Simulation summary

formula	symmetry	system	method	remark	energy of formation [eV/atom]	measured
Ag2 As1 Bi1 Sr2	P3m1, trigonal	-	r2SCAN	doubtful	-0.8	-
Bi1 Li2 Sb1 Sr2 Te6	Pm, monoclinic	1/1 superlattice	HSE06	-	-1.0	-
La2Ni2SnSiN2	P4mm	1 + 1 superlattice	HSE06	-	-0.9	-
Co1 La2 Rh1 Sr2	C2/m, monoclinic	2/2 superlattice	PBEsol	-	-0.2	-
Pt1 Se2	Pa3̄, cubic	-	PET-OMAD-S (machine-learned potential)	-	-0.2	-
Au3 Ca1 Ga1	I4mm, tetragonal	-	OFR2	doubtful: it includes the strain energy of another functional's geometry	-0.5	-
Hf1 Ru1 Si1	P6̄m2, hexagonal	-	MS-B86bl	-	-0.7	-
TiRhNi4	F-43m	-	PBEsol	-	-0.3	-
Al1 Au1 Sn1	P4₂/mmc, tetragonal	1/1 superlattice	WC	-	-0.2	-
Hf4AgHgN2	P-3m1	2 + 2 superlattice	PET-OMAD-S (machine-learned potential)	-	-1.1	-
In1 Si1 Sr2	Amm2, orthorhombic	-	r2SCAN-L	-	-0.5	-
Co2 Hf1 Mn2 Zn1	P4̄m2, tetragonal	2/2 superlattice	SevenNet-l3i5 (machine-learned potential)	-	-0.2	-
V2CSn MAX phase	P63/mmc	-	MS2	doubtful: it includes the strain energy of another functional's geometry	-0.4	-
S1 Se3 Sn1 Zr1	Cm, monoclinic	-	rVV10	-	-0.8	-
Mo1 Nb2 S8 Zr1	Cm, monoclinic	-	r2SCAN+D3(BJ)	-	-1.3	-
Co2 Mg1 Si2 Zn3	P3m1, trigonal	-	AM05	doubtful: it includes the strain energy of another functional's geometry	-0.3	-
delta-Pd₂Al₃	P3̄m1, trigonal	-	r2SCAN+rVV10	doubtful: it includes the strain energy of another functional's geometry	-0.8	-
MnP-type IrSi	Pnma	-	vdW-DF-cx	doubtful: it includes the strain energy of another functional's geometry	-0.7	formation enthalpy -128.8 kJ/mol, or -0.6675 eV/atom (powder, high-temperature direct synthesis calorimetry)
Au1 Cu1 Mg4 Sr2	Amm2, orthorhombic	1/1 superlattice	PBEsol	-	-0.3	-
Pt1 Si2 Zr1	Cmcm, orthorhombic	-	PBEsol	-	-0.9	-
L12 SnNi₃	Pm3̄m, cubic	-	MACE-MPA-0 (machine-learned potential)	-	-0.2	SnNi3 (MgCd3 type, P63/mmc): formation enthalpy -24.6 kcal/mol (298 K)
Co1 Os3 Sc2	R3̄m, rhombohedral	-	PBEsol	-	-0.4	-
Co6 Ni1 Pt1	P4/mmm, tetragonal	1/1 superlattice	PBEsol	-	0.0	-
Mo1 O4 Sn1	I4₁md, tetragonal	-	r2SCAN	-	-2.0	-
C11b Cr2Al	I4/mmm	-	HSE06	-	0.5	formation enthalpy -32.7 kJ/mol (C11)
FeCo2Si	Fm-3m	-	r2SCAN-L	doubtful: it includes the strain energy of another functional's geometry	-0.3	formation enthalpy -154 kJ/mol (powder, 298 K, high-temperature direct synthesis calorimetry)
Cu1 In1 Pd3	C2/c, monoclinic	-	r2SCAN+SOC	doubtful: it includes the strain energy of another functional's geometry	-0.4	-
Lu2 Nb1 O8 Ta1	C2, monoclinic	1/1 superlattice	SevenNet-l3i5+D3(BJ) (machine-learned potential)	-	-3.3	-
Co1 Se3 V1	P2₁/m, monoclinic	-	MACE-MPA-0 (machine-learned potential)	-	-0.5	-
stannite Cu₂CdGeSe₄	-	-	HSE06	-	-0.5	-
Cu1 Hf2 Pd1 Ti2	Cmmm, orthorhombic	1/1 superlattice	PBEsol	-	-0.3	-
Au1 Ge1 Si1 Ti1	P4/nmm, tetragonal	-	r2SCAN	-	-0.2	-